Q: What does AM05 give for B1 chromium nitride (remark: not the ground state; doubtful)?
A: The volume is 8.2 Å^3/atom.
In experiments on it, the volume is 8.92 Å³/atom (diffraction).